Calculated properties

triclinic BaGa$_{2}$SiS$_{6}$ in P1, No. 1, temperature: 90 by HSE06 -> phonon thermal conductivity along c at 90 K from Boltzmann transport calculations with the HSE06 hybrid functional 2.38 W/m-K
BaGa2GeSe6 in P1 by r2SCAN -> calculated bandgap energy 2.4 eV; vs expt.: BaGa2GeSe6 (alloy, R3): band gap 2.22 eV
rhombohedral LuMoC$_{2}$ in R-3m, No. 166 by r2SCAN -> mean atomic volume 12 Å³ per atom
tetragonal Ca$_{3}$YPd$_{4}$ in P4/mmm, No. 123 by r2SCAN -> E$_{f}$ -0.7 eV per atom
orthorhombic ZnSiAsP in I2$_{1}$2$_{1}$2$_{1}$, No. 24 by Boltzmann equation in r2SCAN -> fractional contribution of intermode tunnelling to κ$_{ph}$ at T = 300 K from the phonon Boltzmann equation in r2SCAN 0.41 %, anisotropy factor κ$_{lat}$(max)/κ$_{lat}$(min) at T = 300 K from the BTE with the r2SCAN meta-GGA 1.08, r2SCAN BTE phonon thermal conductivity κ$_{ph}$ in the direction of poorest heat conduction at 300 K 19.06 W/m-K, mean relative phonon linewidth at 300 K (r2SCAN) 0.7 %, average κ$_{L}$ (r2SCAN, 300 K) 19.93 W/m-K
monoclinic Ba$_{2}$W$_{3}$O$_{10}$ in C2/m, No. 12 by HSE06 -> calculated bandgap energy 0.0 eV
rhombohedral Ti$_{7}$Al$_{6}$(0001) surface in R-3m, No. 166 by r2SCAN -> surface energy γ 1.8 J/m2
orthorhombic InAsS$_{3}$ in Cmc2$_{1}$, No. 36 by r2SCAN, on the structure from HSEsol, of the electrons alone, at long wavelengths -> n (r²SCAN) 2.945, r2SCAN birefringence 1.000
monoclinic Ba$_{2}$V$_{3}$O$_{9}$ in P2$_{1}$, No. 4 by r2SCAN+U -> MFP above which phonons contribute half of κ$_{L}$ at 300 K from the Boltzmann transport equation with r²SCAN+U 4.8 nm, four-phonon contribution to the total scattering rate of heat-carrying phonons at 300 K (BTE, r2SCAN+U) 21.2 %
tetragonal Sn$_{4}$Se$_{4}$I in I4/m, No. 87 by r2SCAN+rVV10, for the best-conducting or the mean polarisation -> energy of the lowest-lying plasmon mode for the most conducting or the mean polarization 1.17 eV
monoclinic InGa$_{2}$AlO$_{6}$ in C2/c, No. 15 by HSE06 -> calculated bandgap energy 3.9 eV
half-Heusler YPdSb by HSE06 -> calculated lowest direct bandgap 1.35 eV
half-Heusler ZrPdSn by r2SCAN+rVV10 with independent particles and HSE06's gap -> spread of the absorption onset energy E$_{onset}$ between polarisations 0.00 eV, ε$_{∞}$ (IPA) 17.53, absorption coefficient at 589 nm 46.67 per μm
Tb2MnSe4 in Fd-3m by r2SCAN -> theoretical density 5.85 g cm⁻³, energy above the convex hull of competing phases 18 meV atom⁻¹
orthorhombic LiH$_{2}$PO$_{4}$ in Pna2$_{1}$, No. 33 by r2SCAN+rVV10 -> bulk modulus K 35 GPa
monoclinic KSnO$_{2}$(100) surface in P2$_{1}$/c, No. 14 by r2SCAN+rVV10 -> surface energy γ 0.4 J/m2
monoclinic CuSn$_{2}$As$_{3}$(110) surface in Cc, No. 9 by r2SCAN+rVV10 -> surface energy γ 0.8 J/m2
Ta2V3Si in P63/mmc by r2SCAN -> RMS Fermi velocity v$_{F}$,rms 2.76 10⁵ m/s, Drude plasma frequency for E ∥ a 3.12 eV, Drude plasma frequency for E ∥ b 3.12 eV, plasma frequency for light polarized along c 4.02 eV
monoclinic Mg$_{2}$Si$_{5}$N$_{8}$ in Cc, No. 9 by Boltzmann equation in the hybrid HSE06 -> coherence fraction κ$_{C}$/κ$_{L}$ at 300 K (HSE06, BTE) 7.11 %, max/min LTC anisotropy at 300 K (DFT-HSE06 + BTE) 1.75, HSE06 lattice thermal conductivity along the least conductive direction at 300 K 7.90 W/m-K, HSE06-BTE average phonon linewidth normalized by frequency at 300 K 1.24 %, average κ$_{L}$ at 300 K (HSE06, BTE) 10.67 W/m-K
CaY2O2 in I4/mmm by r2SCAN+rVV10 -> bulk modulus K 44 GPa
Na2Sr2Si5O13 in P-1 by DD-r2SCANH with spin-orbit coupling -> difference between the lowest direct and fundamental band gaps (E$_{dir}$ − E$_{g}$) in DD-r2SCANH 0.00 eV
cubic Sr$_{3}$Sc$_{2}$Ge$_{3}$O$_{12}$ in Ia-3d, No. 230 by HSE06 -> mean atomic volume 13 Å³ per atom
ScTiN2 in P4/mmm by r2SCAN -> phonon-limited resistivity at 300 K along the most conductive direction (r2SCAN, with any spin-orbit correction) 14.29 μΩ cm
orthorhombic YUB$_{8}$ in Cmmm, No. 65 by r2SCAN -> magnetic moment 0.0 μ_B/atom
monoclinic Zn$_{3}$Mo$_{2}$O$_{8}$(TeO$_{3}$) in C2/m, No. 12 by r2SCAN+U -> bulk modulus K 98 GPa
monoclinic Li$_{3}$Sb$_{2}$(BO$_{3}$)$_{3}$ in P2$_{1}$/c, No. 14 by r2SCANh -> calculated bandgap energy 4.5 eV
monoclinic Ni$_{4}$Ge$_{3}$Si in P2$_{1}$/m, No. 11 by r2SCAN, for the best-conducting or the mean polarisation (remark: above a zero of ε1 at 1.18 eV that is too damped to count) -> energy of the lowest-lying plasmon mode for the most conducting or the mean polarization 19.40 eV
Mg2GeO4 in Fd-3m by MPB, on r2SCAN with the gap of HSE06 -> smallest centre-to-centre separation of a waveguide pair at λ = 532 nm 1473 nm
orthorhombic MgZnO$_{2}$ in Pmc2$_{1}$, No. 26 by G0W0@r2SCAN (with r2SCAN's spin-orbit coupling added) -> calculated smallest direct gap from G0W0 with spin-orbit coupling 4.68 eV, calculated E$_{g}$,dir − E$_{g}$ (G0W0+SOC) 0.00 eV
Gd3GaO6 in Cmc21 by r2SCAN -> maximum longitudinal piezoelectric strain coefficient 2.5 pC/N, piezoelectric coefficient e$_{33}$ along the direction of its maximum 0.25 C/m2, largest transverse piezoelectric stress coefficient e$_{31}$,f of a film clamped in plane 0.35 C/m2, hydrostatic piezoelectric charge coefficient 0.4 pC/N, minimum principal piezoelectric strain coefficient for a field along the polar axis -1.2 pC/N, largest shear component of the piezoelectric tensor d$_{ij}$ 6.0 pC/N
Rb3BiO3 in P213 by HSE06 -> E$_{f}$ -1.3 eV per atom
orthorhombic LiSi$_{2}$N$_{3}$ in Cmc2$_{1}$, No. 36 by HSE06 -> calculated lowest direct bandgap 6.98 eV